{"compound": "rutile-type ZrO2", "space_group": "P42/mnm", "method": "DFT (PBEsol)", "lattice constant a [Å]": 4.854, "lattice constant c [Å]": 3.243, "density [g/cm³]": 5.356, "mean distance to the nearest neighbour [Å]": 2.098, "shortest distance from Zr to another atom [Å]": 2.098, "experiment": "ZrO2 (phase not stated): density = 6.1 g/cm³ (ceramic, approximate value)"}
{"compound": "α-cristobalite silicon(IV) oxide", "space_group": "P4₁2₁2", "method": "DFT-LDA", "lattice constant a [Å]": 4.928, "lattice constant c [Å]": 6.837, "density [g/cm³]": 2.404, "mean distance to the nearest neighbour [Å]": 1.610, "shortest distance from O to its first shell of neighbours [Å]": 1.610, "longest distance from O to its first shell of neighbours [Å]": 1.611, "experiment": "a = 4.969, c = 6.926 Å (powder, 303 K, diffraction), density = 2.26 g/cm³ (cristobalite, X-ray density, phase in fly ash sintered at 1200 C, X-ray diffraction)"}
{"compound": "orthorhombic CoWP", "space_group": "Pnma", "system": "-0.5% uniaxial strain along [010]", "method": "r2SCAN meta-GGA", "lattice constant a [Å]": 5.771, "lattice constant b [Å]": 3.710, "lattice constant c [Å]": 6.692, "density [g/cm³]": 12.69, "mean distance to the nearest neighbour [Å]": 2.235, "shortest distance from Co to its first shell of neighbours [Å]": 2.171}
{"compound": "trigonal Cd₅ZnTe₆", "space_group": "P3m1", "system": "+2.25% biaxial strain in the (11-20) plane", "method": "DFT-LDA", "lattice constant a [Å]": 4.532, "lattice constant c [Å]": 22.68, "density [g/cm³]": 5.865, "mean distance to the nearest neighbour [Å]": 2.754, "shortest distance from Zn to its first shell of neighbours [Å]": 2.645, "longest distance from Zn to its first shell of neighbours [Å]": 2.740}
{"compound": "orthorhombic TiTaSiGe", "space_group": "Pmmm", "system": "+0.75% biaxial strain in the (001) plane", "method": "DFT (PBEsol)", "lattice constant a [Å]": 3.600, "lattice constant b [Å]": 4.625, "lattice constant c [Å]": 7.466, "density [g/cm³]": 8.804, "mean distance to the nearest neighbour [Å]": 2.578, "shortest distance from Ta to its first shell of neighbours [Å]": 2.621}
{"compound": "monoclinic CrCoSi₆As₆", "space_group": "P2₁", "method": "DFT (PBE)", "lattice constant a [Å]": 6.270, "lattice constant b [Å]": 6.040, "lattice constant c [Å]": 13.63, "β of the conventional cell [°]": 90.50}
{"compound": "tetragonal Fe₂CoPd", "space_group": "P4/mmm", "system": "-1% biaxial strain in the (001) plane", "method": "DFT (PBEsol)", "lattice constant a [Å]": 2.675, "lattice constant c [Å]": 6.776, "density [g/cm³]": 9.490, "mean distance to the nearest neighbour [Å]": 2.486, "shortest distance from Co to its first shell of neighbours [Å]": 2.429, "longest distance from Co to its first shell of neighbours [Å]": 2.675}
{"compound": "ε-dititanium nitride", "system": "+1% biaxial strain in the (001) plane", "method": "DFT (PBE)", "lattice constant a [Å]": 5.004, "lattice constant c [Å]": 3.021, "density [g/cm³]": 4.818, "mean distance to the nearest neighbour [Å]": 2.082, "shortest distance from Ti to its first shell of neighbours [Å]": 2.082, "longest distance from Ti to its first shell of neighbours [Å]": 2.105, "experiment": "unstrained Ti2N (P42/mnm): density = 4.91 g/cm³ (X-ray density); unstrained Ti2N (β, TiO2 type, P42/mnm): a = 4.946, c = 3.03 Å"}
{"compound": "tetragonal Pr₃Fe₄Ge₄", "space_group": "I4̄2m", "method": "DFT (PBE)", "lattice constant a [Å]": 7.435, "lattice constant c [Å]": 7.457}
{"compound": "hexagonal GaBNP", "space_group": "P6̄m2", "method": "r²SCAN+D3(BJ)", "lattice constant a [Å]": 3.185, "lattice constant c [Å]": 7.516, "density [g/cm³]": 3.156, "mean distance to the nearest neighbour [Å]": 1.839}
{"compound": "LuRe6Sn6", "space_group": "P6/mmm", "method": "DFT (PBEsol)", "lattice constant a [Å]": 5.464, "lattice constant c [Å]": 9.276, "density [g/cm³]": 13.88, "mean distance to the nearest neighbour [Å]": 2.809, "shortest distance from Lu to its first shell of neighbours [Å]": 3.155, "longest distance from Lu to its first shell of neighbours [Å]": 3.562}
{"compound": "In4PAsSb2", "space_group": "R3m", "system": "+1% biaxial strain in the (0001) plane", "method": "DFT (PBEsol)", "lattice constant a [Å]": 4.464, "lattice constant c [Å]": 43.20, "density [g/cm³]": 5.404, "mean distance to the nearest neighbour [Å]": 2.662, "shortest distance from In to its first shell of neighbours [Å]": 2.550, "longest distance from In to its first shell of neighbours [Å]": 2.825}